Computed values

VTiGe [Pmmn] / PBEsol (remark: without LO-TO splitting) / top zone-centre optical mode: 326 cm^-1
NbV [Cmmm] / PBEsol / DOS near EF (about ±0.2 eV): 1.521 states/eV per atom / mean magnitude of the group velocity on the Fermi surface: 4.157 10⁵ m/s / orientationally averaged unscreened plasma frequency: 7.584 eV / direction-averaged ρλ: 4.356 10⁻¹⁶ Ω m²
SnSrK2S4 [I-42m], biaxially strained by -3% in the (001) plane / r2SCAN+D3(BJ) / E_strain: 9.322 meV atom⁻¹ / avg. in-plane stress (+ = tension): -2.027 GPa
Ti5S2Se6Te2 [P3m1] / r2SCAN+rVV10 (remark: without LO-TO splitting) / top zone-centre optical mode: 362 cm^-1
MgCdS2 [P3m1], -3% uniaxial strain along [1-100], other dimensions held / RS-DDH / calculated smallest direct gap: 3.374 eV
B6P2AsSb3 [P3m1], -2.4% biaxial strain in the (10-10) plane / r2SCAN / E_strain: 18.97 meV atom⁻¹ / avg. in-plane stress (+ = tension): -8.633 GPa
CoMoTiHf [P4mm], same cell size and shape as HfTiMoPt / MACE-MPA-0 (machine-learned potential) (remark: without LO-TO splitting) / top zone-centre optical mode: 220 cm^-1
Cd6SSeTe4 [P3m1] / Stillinger-Weber (force field) / cell volume per atom: 31.3 A^3/atom
InSn3N [Pm-3m] / mTASK / DOS near EF (about ±0.2 eV): 0.419 states/eV per atom
CdSbO2Cl [P2_1/m] / r2SCAN / unit-cell edge length a: 6.164 Å / unit-cell parameter b: 3.975 Å / unit-cell edge length c: 7.629 Å / ρ: 5.519 g/cc / average nearest-neighbor distance ⟨dNN⟩: 2.184 Å / angle between the a and c axes of the conventional cell: 103.8 degrees
Pt4I5Br3 [P1] / PBEsol / transverse acoustic velocity vT in polycrystalline form: 1.012 km s⁻¹ / θD from the mean sound velocity: 106.7 K
Al3PAsSb [Cm], at 1 GPa / HSE06 / calculated smallest direct gap: 1.450 eV
SrHN [Cmcm] / r2SCAN+D3(BJ) / direction-averaged optical dielectric constant: 4.009 / zero-frequency electronic refractive index (directional average): 2.002
Ti2NbC2N [P3m1] / PBEsol / heat of formation: -1.12 eV/atom
Li6As2O6SeS [R3] / HSE06 / cell volume per atom: 14.7 A^3/atom
In2TaTi3 [P-3m1] / PET-MAD-S 1.6 (machine-learned potential) / cell volume per atom: 18.2 A^3/atom
BaV2PdO8 [P-3] / vdW-DF2 / cell volume per atom: 15.3 A^3/atom
GaAlFe6Ge4 [Immm] / PBEsol / mixing enthalpy with respect to P6/mmm Fe3GaGe2 and P6/mmm Fe3AlGe2: -0.542 meV atom⁻¹ / Poisson's ratio (Hill): 0.266 / longitudinal wave velocity of the polycrystalline aggregate: 6.277 km s⁻¹ / transverse acoustic velocity vT in polycrystalline form: 3.546 km s⁻¹ / θD from the mean sound velocity: 488.5 K
CaAl2Si2-type Cd2BaAs2, under 0.5 GPa / LAK / calculated smallest direct gap: 0.944 eV [expt.: Cd2BaAs2 (P-3m1) at ambient pressure: band gap 0.73 eV (powder, photoluminescence)]
Ni5Ta [F-43m] / HSE06 / DOS near EF (about ±0.2 eV): 0.435 states/eV per atom / Hill-averaged shear modulus GH: 113.7 GPa / VRH Young's modulus: 294.4 GPa / elastic constant C11: 375.6 GPa / elastic constant C12: 171.1 GPa / elastic constant C44: 122.0 GPa
ZnCu2SiS2Te2 [C2], +1.5% biaxial strain parallel to (001), zero out-of-plane strain / PBEsol (remark: without LO-TO splitting) / top zone-centre optical mode: 431 cm^-1
Sr6Te4SSe [C2/m] / r2SCAN / static dielectric constant κ: 11.8
Al2CuPtRu2 [C2] / PET-OMat-S (machine-learned potential) / cell volume per atom: 14.0 A^3/atom
ZrInF5 [Imm2] / PBEsol (remark: doubtful) / electron effective mass m*: 2.69 m_0
ZnBeSe2 [I-42d] / r2SCAN / cell volume per atom: 19.8 A^3/atom
Na2GeTeO6 [R-3], same cell size and shape as Na2TiTeO6 / r2SCAN / calculated smallest direct gap: 1.172 eV
Cs2ScInTe4 [C2] / PBEsol / transverse acoustic velocity vT in polycrystalline form: 1.118 km s⁻¹ / θD from the mean sound velocity: 106.8 K
PbTiAlSnO6 [Pm] / r2SCAN / avg. distance from Ti to its 5 NNs: 1.906 Å / avg. distance from Al to its 5 NNs: 1.891 Å
NbSiAs [P4/nmm], biaxially strained by -3% in the (110) plane / r2SCAN+rVV10 / cell volume per atom: 15.3 A^3/atom [expt.: unstrained NbSiAs (P4/nmm): volume 16.04 Å³/atom (diffraction)]
Ru4Ni2Al3Ga3 [I4/mmm] / WC / DOS near EF (about ±0.4 eV): 0.580 states/eV per atom
Ag5Ti [P-62m], same cell size and shape as ScAg5 / r2SCAN / average nearest-neighbor distance ⟨dNN⟩: 2.893 Å / avg. NN distance at the Ti site (12 neighbors): 2.925 Å
CuScY [I4mm] / OFR2 / DOS near EF (about ±0.2 eV): 1.316 states/eV per atom / mean magnitude of the group velocity on the Fermi surface: 1.860 10⁵ m/s